compound	space group	case	theory	remark	result	expt.
AgZnAsS4	I-4	-	PBEsol	-	Debye temperature derived from elastic moduli 277.3 K	-
D0c AlPt₃	-	-	r2SCAN	-	density ρ 17.23 g/cm³; average nearest-neighbour interatomic distance 2.598 Å; a-axis lattice constant 5.471 Å; c-axis lattice parameter 7.885 Å; mean distance between the Pt site and its first-shell neighbors 2.796 Å	AlPt3 (phase not stated): density 17.453 g/cm³ (X-ray)
MoPd₄	R3̄m, No. 166	-0.75% equibiaxial strain in (0001)	PBEsol	-	lowest optical-branch frequency at the BZ center (negative for an imaginary mode) 57.11 cm⁻¹	-
SSeSi₂Zr₂	P4mm, No. 99	-	r2SCAN	-	Hill-averaged shear modulus G_H 73.18 GPa; VRH-averaged elastic modulus E 175.2 GPa; highest phonon frequency at q = 0 for the cell used in the calculation 397.9 cm⁻¹; Hill-averaged Poisson ratio 0.197; aggregate compressional wave velocity V_P 6.027 km s⁻¹; polycrystalline shear wave velocity 3.702 km s⁻¹	-
GaB2N2As	P3m1	on the lattice of GaB2N2P	HSE06	-	electronic density of states near the Fermi level (within about 0.4 eV) 0.096 states/eV per atom	-
O₆SSrW	P3, No. 143	-	PBEsol	-	lowest optical-branch frequency at the BZ center (negative for an imaginary mode) 81.95 cm⁻¹; relative permittivity ε_r (electronic contribution, averaged over directions) 3.565; long-wavelength refractive index n_∞ averaged over polarisation directions 1.888; birefringence (n_e − n_o) -0.283	-
MnNa₂S₄Sn	I4̄, No. 82	+3% equibiaxial strain in (001)	PET-OMat-S (machine-learned potential)	-	highest phonon frequency at q = 0 for the cell used in the calculation 337.4 cm⁻¹; strain energy per atom 3.334 meV atom⁻¹; ⟨σ_∥⟩ (tension positive) 0.708 GPa	-
Al₃GeLa₂	Pmm2, No. 25	-	PBEsol	-	orientationally averaged unscreened plasma frequency 3.021 eV; ⟨ρλ⟩ (orientational average) 25.00 10⁻¹⁶ Ω m²	-
face-centered cubic metallic silver	-	+3% equibiaxial strain in (111)	optB88-vdW	doubtful	strain energy per atom 15.01 meV atom⁻¹	-
AgZn2GaTe4	I-42m	-	PBEsol	-	heat of formation -0.31 eV/atom	-
chalcopyrite AISe	-	-4.5% uniaxial strain parallel to [110]	r2SCAN	without LO-TO splitting	top zone-centre optical mode 210 cm⁻¹	unstrained AgInSe2 (I-42d): highest zone-centre phonon 219 cm⁻¹ (single crystal, polarised far-infrared reflectivity at room temperature)
TiRhCuGa	F-43m	-	MACE-MPA-0 (machine-learned potential)	-	Hill-averaged shear modulus G_H 32.34 GPa; VRH-averaged elastic modulus E 90.82 GPa; second-order elastic constant C11 167.7 GPa; second-order elastic constant C12 152.6 GPa; second-order elastic constant C44 75.33 GPa; Hill-averaged Poisson ratio 0.404	-